Computed values

| Compound | Space group | Case | experimental value | Theory | Remark | Result |
|---|---|---|---|---|---|---|
| Co10Ge3Si7 | Pmc21 | - | - | r²SCAN | - | volume 11.9 Å^3/atom |
| tetragonal Ba3 Cl1 F2 Hf3 O8 Rb1 | P4/nmm, no. 129 | - | - | r²SCAN | - | volume 16.0 Å^3/atom |
| TiMo3C4 | Pm | - | - | r²SCAN | - | formation energy from the elements -0.28 eV/atom |
| monoclinic Cd1 Li1 Na1 S4 Sn1 | Pc, no. 7 | - | - | HSE06+D3 | - | formation energy from the elements -0.95 eV/atom |
| calcium-ferrite-type CaCr2O4 | - | - | bulk modulus = 183 GPa (295 K, synchrotron X-ray diffraction to 16.2 GPa) | r²SCAN | - | bulk modulus B 195 GPa |
| monoclinic Al1 Cd2 O6 Ta1 | P2_1/c, no. 14 | - | - | r²SCAN | - | formation energy from the elements -2.45 eV/atom |
| orthorhombic Cd1 N2 Sn1 | Pna2_1, no. 33 | - | - | HSE | - | computed smallest direct band-gap energy E_g,dir 0.86 eV; ρ_calc 6.94 g/cm3 |
| rhombohedral Se9 Ta7 Te4 | R3, no. 146 | - | - | r²SCAN | - | formation energy from the elements -0.75 eV/atom |
| Na2Si4O9 | C2/m | - | - | r²SCAN | - | computed electronic band gap 5.22 eV |
| BiGeSe2I | C2/m | (100) surface | - | r2SCAN+D4 | - | surface energy σ 0.21 J m⁻² |
| SrCa2SiO5 | P-4c2 | (112) surface | - | r²SCAN | on (112), C next to Ca and Sr, H to Ca, O and Sr | activation barrier E_a for CH4(ads) dissociation calculated with the r2SCAN functional 0.72 eV; ΔE‡_diss from CH4(g) (r²SCAN) 0.55 eV; r2SCAN TS energy for CH4 dissociation relative to the gas-phase molecule and clean surface 0.55 eV |
| monoclinic Al2 Cd2 Te5 | C2, no. 5 | (1 0 1) face | - | r2SCAN+rVV10 | - | ionisation energy I at the semilocal level 5.64 eV; electron affinity (semilocal DFT) 3.52 eV |
| orthorhombic B4 Ga2 Mo2 Ta1 | Immm, no. 71 | (0 1 0) face | - | r²SCAN | - | surface energy σ 1.38 J m⁻² |
| cubic Ni12 Sc1 Ti3 | Im-3m, no. 229 | - | - | r²SCAN | - | ρ_calc 7.98 g/cm3; E_hull (compound itself excluded from the hull) 6 meV/atom; cohesive energy (E_coh) 5.06 eV/atom; N(E_F) 0.28 per eV per atom |
| monoclinic Na2 O6 Pa1 Ta1 | P2_1/c, no. 14 | - | - | HSEsol | - | total magnetic moment per atom 0.00 Bohr magnetons per atom |
| 2H-MoS2 | P63/mmc | - | - | r2SCAN+D4 | - | total magnetic moment per atom 0.00 Bohr magnetons per atom |
| orthorhombic H1 Li1 O3 Zn2 | Cmc2_1, no. 36 | - | - | r2SCAN+D4 | - | volume 10.0 Å^3/atom |
| monoclinic Fe1 O5 Re1 | C2/c, no. 15 | - | - | r2SCAN+U+rVV10 | - | bulk modulus B 29 GPa |
| trigonal C3 In2 N6 | P-31m, no. 162 | - | - | r²SCAN | - | shear modulus μ 26 GPa; E 68 GPa |
| LaInSb | P4/nmm | - | - | r2SCAN+rVV10, harmonic | - | min ω_opt(Γ) (r2SCAN, < 0 if imaginary) 15 1/cm; r2SCAN maximum zone-center phonon frequency without the nonanalytic correction 165 1/cm; minimum r2SCAN phonon frequency at cell-doubling zone-boundary points (negative if imaginary) -6 1/cm; highest phonon frequency calculated with r2SCAN 166 1/cm |
| tetragonal Al2 As2 Cs1 Ga1 Te2 | I-4m2, no. 119 | - | - | HSE06+D3 | - | formation energy from the elements -0.68 eV/atom |
| hexagonal Ni3Sn | - | - | - | r²SCAN | - | total magnetic moment per atom 0.00 Bohr magnetons per atom |
| triclinic Cu1 N8 Na7 O8 Si8 | P1, no. 1 | - | - | r2SCAN+rVV10 | - | volume 11.4 Å^3/atom |
| tetragonal Al5 As1 Ba4 O12 Si1 | I-4, no. 82 | N_O defect | - | r2SCAN, against HSE06's band edges | - | E_A − E_V of the dopant 0.72 eV; depth ΔE of the deepest defect level from the closer of E_c and E_v 0.72 eV |